Calculated properties

- TbFeO$_3$ (#161): r2SCAN meta-GGA volume 12 Å³/atom; vs expt.: TbFeO3 (Pnma): volume = 11.39 Å³/atom (diffraction)
- LaVMn$_2$ (#14): r2SCAN meta-GGA volume 20 Å³/atom
- Mn4GaGe (P4/nmm): r2SCAN meta-GGA volume 14 Å³/atom
- Ti$_2$Co$_3$IrIn$_2$ (#224): DFT (PBEsol) volume 14 Å³/atom
- LaHfO (#143): r2SCAN meta-GGA volume 19 Å³/atom
- NiIn4C2 (P-3): r2SCAN meta-GGA volume 19 Å³/atom
- InGaTiO5 (Pnma): r2SCAN meta-GGA volume 11 Å³/atom
- ZrTaVO$_7$ (#13): r²SCAN+rVV10 volume 14 Å³/atom
- Li$_2$MgTi$_3$Sb$_2$Te$_3$ (#186): r2SCAN meta-GGA volume 25 Å³/atom
- Pd$_2$S (#215): r²SCAN+rVV10 volume 17 Å³/atom
- YCu$_3$O$_3$ (#13): r2SCAN meta-GGA volume 14 Å³/atom
- PbZr3O2 (C2/m): r²SCAN+rVV10 volume 17 Å³/atom